DFT results

compound  space group  lab value  functional  volume per atom [Å^3/atom]
V5MnO12  C2, No. 5  -  r2SCANh  9.6
Tm26S33  Cm, No. 8  -  r²SCAN  22.3
zinc metasilicate (ZnSiO3)  Pbcn, No. 60  ZnSiO3 (C2/c): volume = 11.05 Å³/atom (diffraction)  r²SCAN  11.2
Cr2Te2Se  R-3m, No. 166  -  r2SCAN+rVV10  23.8
CoNi2CsO6  P-31m, No. 162  -  r2SCAN+U+rVV10  14.0
Cu3La3Sb4  I-43d, No. 220  -  r²SCAN  24.2
orthorhombic antiperovskite Ca3SiO  Pnma, No. 62  volume = 20.98 Å³/atom (diffraction)  r²SCAN  20.7
MnTiO3  R3c  MnTiO3 (R-3): volume = 10.89 Å³/atom (diffraction)  r2SCAN+U  10.8